First-principles data

Calculations on K4Na2AsBi (P-6m2, no. 187) with hybrid DFT (HSE06) yield a theoretical width of the largest electronic gap close to E_F of 0.422 eV and a theoretical ε(lowest unoccupied) − ε(highest occupied) of 0.422 eV.

Experimentally, undoped Li2ZnGeS4 (β, monoclinic, Pc) has a band gap of 3.49 eV. Calculations on Sn substituting for Ge in Li2ZnGeS4 (Pc) (1 in 4) with hybrid DFT (HSE06) yield a theoretical width of the largest electronic gap close to E_F of 3.824 eV and a theoretical ε(lowest unoccupied) − ε(highest occupied) of 3.824 eV.

Calculations on neutral antisite Te on the Se sublattice (Te_Se) in a sheet of Pt3TeS4Se (simulation box of 36 atoms) with DFT (r2SCAN) yield a theoretical width of the largest electronic gap close to E_F of 1.590 eV and a theoretical ε(lowest unoccupied) − ε(highest occupied) of 1.590 eV.

As measured, undoped Cu2ZnGeS4 (kesterite, I-4) has a band gap of 1.85 eV (direct). With hybrid DFT (HSE06), we obtain for Be at the Zn position (Be_Zn) in kesterite Cu2ZnGeS4 (1 out of 4) a theoretical width of the largest electronic gap close to E_F of 2.060 eV and a theoretical ε(lowest unoccupied) − ε(highest occupied) of 2.060 eV.

In the lab, undoped MgTiO3 (R-3) shows a band gap of 3.7 eV (298 K). With PBEsol0, we obtain for Ir at the Ti position (Ir_Ti) in LiNbO3-type MgTiO3 (25% Ir doping) (remark: doubtful) a theoretical width of the largest electronic gap close to E_F of 2.124 eV and a theoretical ε(lowest unoccupied) − ε(highest occupied) of 2.124 eV.

Calculations on Mn substituting for Ag (site 2 of 2) in Ag3PSe4 (Pmn21) (1 in 12) with hybrid DFT (HSE06) yield a theoretical width of the largest electronic gap close to E_F of 0.647 eV, a theoretical ε(lowest unoccupied) − ε(highest occupied) of 0.647 eV, a total magnetization of the cell of 4 Bohr magnetons and a largest atomic spin magnetic moment of 4.307 Bohr magnetons.

Calculations on Ca at the K position (Ca_K) (9-fold site) in KInBr3 (P-3, no. 147) (1 out of 8) with hybrid DFT (HSE06) yield a theoretical width of the largest electronic gap close to E_F of 2.042 eV, a theoretical ε(lowest unoccupied) − ε(highest occupied) of 0.651 eV, a total magnetization of the cell of 1 Bohr magnetons and a largest atomic spin magnetic moment of 0.224 Bohr magnetons.

With rVV10, we obtain for Mo5S3Se7 (Cm, no. 8) a theoretical width of the largest electronic gap close to E_F of 0.796 eV and a theoretical ε(lowest unoccupied) − ε(highest occupied) of 0.796 eV.

Calculations on a neutral S vacancy (V_S) (site 1 of 5) in Hf3ZrS5Te3 (Pm, no. 6) (simulation box of 24 atoms) with r2SCANh yield a theoretical width of the largest electronic gap close to E_F of 0.225 eV and a theoretical ε(lowest unoccupied) − ε(highest occupied) of 0.225 eV.

Calculations on GaAl4As3Sb2 (I-4m2, no. 119) with r2SCAN+D3(BJ) yield a theoretical width of the largest electronic gap close to E_F of 1.250 eV and a theoretical ε(lowest unoccupied) − ε(highest occupied) of 1.250 eV.

With DFT-PBEsol, we obtain for P at the Te position (P_Te) (next to 5 Ba and 1 Sr) in Ba4SrTe5 (Fmmm, no. 69) (1 out of 15) a theoretical width of the largest electronic gap close to E_F of 1.242 eV and a theoretical ε(lowest unoccupied) − ε(highest occupied) of 0.000 eV.

Experiment gives ZnSiP2 (I-42d) a band gap of 2.1 eV (chalcopyrite, earlier experiments on single crystals). Calculations on chalcopyrite ZnSiP2 with DFT-PBEsol yield a theoretical width of the largest electronic gap close to E_F of 1.147 eV and a theoretical ε(lowest unoccupied) − ε(highest occupied) of 1.147 eV.